DFT results

Rb₂BrI (P4/mmm), on the lattice of Cs2BrI / DFT (PBE) (remark: without LO-TO splitting) / highest-frequency Γ mode without LO–TO splitting: 76 1/cm
Zn₃HgS₂Se₂ (P3m1) / PBE+D4 (remark: without LO-TO splitting) / highest-frequency Γ mode without LO–TO splitting: 325 1/cm
Bi₂Li₅Na (P3m1) / PET-OMat-S+D3(BJ) (machine-learned potential) (remark: without LO-TO splitting) / highest-frequency Γ mode without LO–TO splitting: 383 1/cm
TiRe (Cmmm) / PET-MAD-S 1.6 (machine-learned potential) (remark: without LO-TO splitting) / highest-frequency Γ mode without LO–TO splitting: 262 1/cm
NaCsCl₂ (Cmcm) / PET-OMat-S (machine-learned potential) (remark: without LO-TO splitting) / highest-frequency Γ mode without LO–TO splitting: 199 1/cm
NbTaP₂ (Imm2), +3% biaxial strain in the (100) plane / DFT (PBEsol) (remark: without LO-TO splitting) / highest-frequency Γ mode without LO–TO splitting: 381 1/cm
Cs2IBr (Fm-3m) / DFT-LDA (remark: without LO-TO splitting) / highest-frequency Γ mode without LO–TO splitting: 81 1/cm
rock-salt ScN (Fm3̄m) / TPSS (remark: without LO-TO splitting) / highest-frequency Γ mode without LO–TO splitting: 317 1/cm [experiment: ScN (Fm-3m): highest zone-centre phonon = 340.7 cm⁻¹ (film, spectroscopic ellipsometry)]